In$_{3}$GaAl$_{2}$As$_{6}$ in No. 8, neutral Al-on-As antisite (Al$_{As}$) (next to 1 Al and 3 In), 36-atom cell; r2SCAN meta-GGA; computed HOMO-LUMO gap 0.000 eV
Sc$_{2}$Al$_{3}$Ge$_{2}$(100) surface in No. 12, 9.6 Å film; r2SCAN+SOC (remark: doubtful: it includes the strain energy of another functional's geometry); surface energy 1.3 J/m2
Sc$_{4}$MoAl$_{3}$ in No. 139; HSE06 hybrid DFT; G$_{VRH}$ 60.32 GPa; Young's modulus (Voigt–Reuss–Hill average) 148.9 GPa; C$_{11}$ 195.4 GPa; C$_{12}$ 13.26 GPa; C$_{13}$ 69.93 GPa; C$_{33}$ 143.6 GPa
A15 Nb$_{3}$Si, Mn dopant on a Nb site (Mn$_{Nb}$), 1 in 24; DFT-LDA (remark: doubtful: it includes the strain energy of another functional's geometry); ΔE$_{sub}$ 0.1 eV
ordered Mg$_{0.25}$Cd$_{0.5}$Zn$_{0.25}$Te$_{0.5}$S$_{0.5}$ in No. 35; HSE03; computed VBM–CBM gap 1.5 eV
CaSnTeO$_{6}$ in No. 149; rMS-RPBEl (remark: doubtful: it includes the strain energy of another functional's geometry); formation energy per atom -1.7 eV atom⁻¹
Rb$_{4}$IrO$_{4}$(010) surface in No. 12, 6.5 Å film; DFT (PBEsol) (remark: doubtful: two programs disagree under PBEsol); computed VBM–CBM gap 0.4 eV
Sc$_{6}$PAs$_{5}$(010) surface in No. 12, 17.1 Å film; r2SCAN meta-GGA; computed VBM–CBM gap 0.0 eV
CoRuNi$_{2}$Si$_{2}$ in No. 31; DFT (PBEsol); bulk modulus B 227 GPa
La$_{5}$CuBi$_{3}$ in No. 193, Gd dopant on a La site (Gd$_{La}$) (8-fold site), 1 in 20; r2SCAN meta-GGA (remark: doubtful: the cells may be in different spin or electronic states, so their differences needn't come from the stated change); DOS near E$_{F}$ (about ±0.4 eV) 0.800 states/eV per atom; total spin moment per cell 20.23 μ_B
TaIrZn$_{2}$ in No. 119, neutral Ta-on-Ir antisite (Ta$_{Ir}$), 32-atom cell, from the pure elements; r2SCAN+rVV10; formation enthalpy 3.3 eV
MgAg$_{8}$In$_{2}$(001) surface in No. 12, 12.6 Å film; MS-PBEl; work function φ 4.0 eV
La3AgSnSe7 in P63, As substituting for Se (site 2 of 3), 1 in 14; M08-SO (remark: doubtful: the run may have ended in a false, metastable or unconverged electronic or spin state); computed largest gap near E$_{F}$ 0.648 eV; computed HOMO-LUMO gap 0.000 eV; total spin moment per cell 0.000 μ_B; max. atomic spin moment m$_{s}$ 0.000 μ_B
MoRuGe in No. 187; PBEsol+DMFT; maximum PM-phase persistent d-shell moment 0.100 μ_B; max. d-shell μ$_{inst}$ 1.783 μ_B; effective mass enhancement 1.134
CrI$_{3}$, freestanding sheet; TPSS; ionization energy 5.9 eV
ordered Mg$_{0.125}$Zn$_{0.875}$O in No. 8; r2SCAN meta-GGA; lattice parameter a 10.42 Å; cell parameter along the b axis 6.490 Å; c 7.662 Å
ordered In$_{0.8}$Ga$_{0.2}$P$_{0.8}$As$_{0.2}$ in No. 119; PET-MAD-S 1.6 (machine-learned potential); volume 25 Å³ per atom
Cu$_{2}$Te in No. 63, neutral vacant Cu site (Vac$_{Cu}$) (10-fold site), 36-atom cell; HSE06+D3(BJ); DOS near E$_{F}$ (about ±0.4 eV) 0.320 states/eV per atom
InAl2B3N6 in Cm, neutral B interstitial, 36-atom cell, from the pure elements; r2SCAN meta-GGA; formation enthalpy 2.3 eV
AgTlGeF$_{6}$ in No. 216, B dopant on a Ge site (B$_{Ge}$), 1 in 4; DFT (PBEsol) (remark: doubtful); total spin moment per cell 0.315 μ_B; max. atomic spin moment m$_{s}$ 0.072 μ_B
LiFePb2O6 in R3; SevenNet-0 (machine-learned potential); volume 13 Å³ per atom
FeIr$_{2}$Rh(100) surface in No. 119, 3.8 Å film; BEEF-vdW; net magnetization 0.9 μB per atom
Hf2RuAu6 in C2/m, (001) surface, 18.5 Å film; r2SCAN+SOC; DOS near E$_{F}$ (about ±0.2 eV) 0.333 states/eV per atom
Sc$_{3}$Sb$_{2}$Te, (010) surface slab, about 12 Å thick ({110} on the underlying cubic axes); HSE03 (remark: doubtful); work function φ 4.0 eV
hexagonal CrSi$_{2}$; WC; computed largest gap near E$_{F}$ 0.331 eV; computed HOMO-LUMO gap 0.331 eV [lab value: band gap 0.3 eV (300 K)]
SnS(100) surface in No. 87, 5.5 Å film; r2SCAN meta-GGA; E$_{vac}$ − E$_{CBM}$ 3.7 eV [lab value: SnS (orthorhombic (GeS-type, Pnma)): electron affinity 3.78 eV ((100) face, photoemission plus optical absorption)]
BaY$_{2}$O$_{4}$ in No. 227, Cs dopant on a Ba site (Cs$_{Ba}$), 1 in 8; PET-OMat-S (machine-learned potential); ΔE$_{sub}$ 3.8 eV
A15 Nb$_{3}$Pt in No. 223, Al dopant on a Nb site (Al$_{Nb}$), 1 in 24; HSEsol; DOS near E$_{F}$ (about ±0.4 eV) 0.715 states/eV per atom
V$_{2}$MnPd$_{8}$, (100) surface slab, about 13 Å thick (on the ordered crystal's own axes), with Au for the outermost Pd; r2SCAN meta-GGA (remark: doubtful); work function φ 4.1 eV
ordered Cd$_{0.5}$Hg$_{0.25}$Zn$_{0.25}$S in No. 115, neutral Zn-on-Hg antisite (Zn$_{Hg}$), 32-atom cell, from the pure elements; TPSS (remark: doubtful: it includes the strain energy of another functional's geometry); formation enthalpy -1.4 eV
MgCd7O8 in P3m1, Zn substituting for Cd (site 2 of 3), 1 in 21; HSE06 hybrid DFT; computed largest gap near E$_{F}$ 1.474 eV; computed HOMO-LUMO gap 1.474 eV
BaSiSe3 in C2/m, (001) surface, 10.7 Å film; rev-vdW-DF2 (remark: doubtful: it includes the strain energy of another functional's geometry); surface energy 0.3 J/m2